DFT results

When HfNb2O7 in Pa-3 is calculated with PBEsol, the static dielectric constant is 11.
When orthorhombic Sr₄NiPtCu₂P₄ in Imm2 (under biaxial strain of -1% in the (001) plane) is calculated with PBEsol, the volume is 20 Å³ per atom.
When MgZnO2 in P3m1 (3 + 3 superlattice) is calculated with PBEsol+D3(BJ), the volume is 12 Å³ per atom.
We ran r2SCAN+rVV10 on rhombohedral Co₂NiIn₂ in R3m (in the unit cell of Co₂NiAl₂) and found that its density of states within about 0.2 eV of the Fermi level is 0.790 states/eV per atom, its spin polarisation near the Fermi level is -55.34 % and its largest spin moment on one atom is 1.454 μB.
We ran r2SCAN+D3(BJ)-ATM on monoclinic ZrTe₂S in P2₁/m and found that its density of states within about 0.4 eV of the Fermi level is 0.173 states/eV per atom.
We ran LDA on tetragonal Zr₂MgIn in I4/mmm and found that its density of states within about 0.2 eV of the Fermi level is 0.892 states/eV per atom and its mean Fermi velocity is 3.951 10⁵ m/s.
When tetragonal K₂MgGeTe₄ in I4̄2m (in the unit cell of K₂MgSnTe₄) is calculated with HSE06, the computed band gap is 1.5 eV.
We ran r2SCAN on scheelite-type ScVO4 in I41/a (-1% biaxial strain in the (110) plane) and found that its lowest optical phonon at the zone centre (negative if imaginary) is 184.9 cm⁻¹, its mean electronic relative permittivity is 5.569 and its long-wavelength refractive index (mean over directions) is 2.360.
We ran PET-MAD-S 1.6 (machine-learned potential) on In3P2As in P-3m1 and found that its elastic constant C44 is 46.20 GPa, its Poisson's ratio (Hill average) is 0.268, its longitudinal speed of sound in a polycrystal is 4.488 km/s, its transverse speed of sound in a polycrystal is 2.527 km/s and its elastic Debye temperature is 301.1 K.
When WC-type RuB is calculated with PBEsol, the volume is 10 Å³ per atom.
When hexagonal Cu₃Sn in P6₃/mmc (under biaxial strain of -2% in the (0001) plane) is calculated with HSE06 (remark: without LO-TO splitting), the highest zone-center phonon frequency is 211 cm⁻¹.
We ran r2SCAN on orthorhombic ordered Ba₀.₂₅Sr₀.₅Ca₀.₂₅S in Cmmm (remark: doubtful) and found that its mean electron effective mass is 0.44 electron masses.
We ran optB86b-vdW on Ca2Pb in Fm-3m (remark: without LO-TO splitting) and found that its highest zone-center phonon frequency is 169 cm⁻¹.
When chalcopyrite CdGeAs₂ in I4̄2d (+3% strain applied along the [110] axis) is calculated with MACE-MPA-0+D3(BJ) (machine-learned potential) (remark: without LO-TO splitting), the highest zone-center phonon frequency is 251 cm⁻¹. As measured, unstrained CdGeAs2 (I-42d) has a highest zone-centre phonon of 273.7 cm⁻¹ (room-temperature micro-Raman).
When hexagonal NaVI₃ in P6₃/mmc is calculated with B3LYP (remark: not the ground state), the volume is 41 Å³ per atom.
When tetragonal PtAu₂Zn in I4̄m2 is calculated with HSEsol, the density of states within about 0.2 eV of the Fermi level is 0.198 states/eV per atom and the mean Fermi velocity is 12.94 10⁵ m/s.
When rhombohedral CsSr₂O₆I in R3̄ is calculated with LDA, the volume is 17 Å³ per atom.
When Mo2Si3C5 in R3m (-1% uniaxial strain along [0001]) is calculated with r2SCAN (remark: without LO-TO splitting), the highest zone-center phonon frequency is 814 cm⁻¹.
We ran PBEsol on RaSrSTe in R3m (+2% uniaxial strain along [0001]) and found that its energy relative to the unstrained cell is 1.875 meV/atom and its uniaxial stress, positive in tension is 0.882 GPa.
When orthorhombic Zn₂GaNO₂ in Cmc2₁ is calculated with PBE0 (remark: without LO-TO splitting), the highest zone-center phonon frequency is 731 cm⁻¹.
When monoclinic ordered Sn₀.₂₅Ge₀.₂₅Si₀.₅O₂ in P2/m is calculated with r2SCAN, the lattice constant a is 4.375 Å, the lattice constant b is 2.856 Å, the lattice constant c is 8.809 Å, the density is 5.665 g/cm³, the mean distance to the nearest neighbour is 1.818 Å and the β of the conventional cell is 90.90 °.
When monoclinic AlBN₂ in Pm (at a pressure of 10 GPa) is calculated with r2SCAN+rVV10, the longest distance from Al to its first shell of neighbours is 1.815 Å and the change in volume is -17.33 %.
When monoclinic KRbAuBr₃I in Pm is calculated with r2SCAN, the volume is 38 Å³ per atom.
We ran HSE06 on TiTa3N4 in P-6m2 and found that its density of states within about 0.2 eV of the Fermi level is 0.314 states/eV per atom.